Simulation summary

crystal & symmetry & case & theory & result & measured \\
\hline
ZrNbSiC & P63mc & - & r2SCAN-L & density of states within about 0.2 eV of the Fermi level 0.573 states/eV per atom & - \\
HgF2 & Pnma & +3% uniaxial strain along [100] & DD-r2SCANH & computed band gap 3.97 eV & - \\
BiSbTe3 & Pmn2_1, orthorhombic & - & r2SCAN+D4 & volume 34.9 Å³/atom & - \\
Zr3GeO8 & I-42m, tetragonal & - & AM05 & computed band gap 4.07 eV & - \\
monoclinic Y2O3 & - & +1.5% uniaxial strain along [100] & DFT (r2SCAN) & volume 13.8 Å³/atom & unstrained Y2O3 (Ia-3): volume 15.07 Å³/atom (298 K, diffraction) \\
PdMoNb & P4/nmm, tetragonal & -1% biaxial strain in the (001) plane & CHGNet 0.3.0 (machine-learned potential) & volume 16.5 Å³/atom & - \\
epsilon-FeSi-type NiSi & - & -3% biaxial strain in the (001) plane & hybrid DFT (HSE06) & volume 11.0 Å³/atom & unstrained NiSi (Pnma): volume 12.09 Å³/atom (diffraction) \\
Al3In2Sb4As & R3m, rhombohedral & - & DFT (r2SCAN) & volume 30.3 Å³/atom & - \\